Calculated properties

GGA-PBE predicts that Na2PtS2 (Cmc21) has an E_form of -0.88 eV/atom.

HSE06 gives orthorhombic Cs-Sn-Bi compound Cs2SnBi2 (Ibam) a calculated band gap of 0.83 eV.

a Pourbaix diagram (r2SCAN, with tabulated energies of ions and oxides) gives monoclinic Zn3SnO2N2 (Pm) (pH: 7) an aqueous decomposition free energy ΔG_pbx at 1.23 V and pH 7 of 1.41 eV/atom, a proportion of atoms other than O and H forming aqueous or gaseous species at 1.23 V and pH 7 of 83 % and a PBR based on oxygen-containing solid products (pH 7, 1.23 V) of 0.4.

r2SCAN+rVV10 predicts that monoclinic CdSe2O5 (C2/c) has a volume of 14.7 Å3/atom. As measured, CdSe2O5 (C2/c) has a volume of 14.89 Å³/atom (298 K, diffraction).

r²SCAN gives Ho5In3 (I4/mcm) a volume of 27.5 Å3/atom.

r²SCAN gives rhombohedral BeB12C2 (R-3m) an E_form of -0.05 eV/atom.

r2SCAN+rVV10 predicts that triclinic rubidium sodium gadolinium bromide (Rb3Na3Gd2Br12) (P1) has a gravimetric capacity from sodium released in the initial oxidation step of 50 mAh/g and a gravimetric sodium storage capacity in the initial reduction step of 17 mAh/g.

r²SCAN gives tetragonal lithium manganese germanide (LiMn2Ge2) (I4/mmm) a volume of 17.6 Å3/atom.

r2SCAN+rVV10 gives orthorhombic Rb2CO3 (Pnma) a total magnetic moment per atom of 0.00 Bohr magnetons per atom.

HSE06 gives monoclinic barium thorium oxide (Ba2ThO4) (C2/m) a calculated lowest direct bandgap of 4.41 eV.

HSE06 predicts that trigonal Cs2SiF6 (P-3m1) has a calculated lowest direct bandgap of 9.14 eV, a theoretical density of 4.07 g cm⁻³ and a formation energy with respect to competing phases of 24 meV atom⁻¹.

vdW-DF-cx gives triclinic magnesium aluminum hydride (MgAl2H8) (P1) (no spin) an E_form of -0.01 eV/atom. Experiment gives MgAl2H8 (P-3m1) a formation enthalpy of -70.6 kJ/mol (at 298.15 K).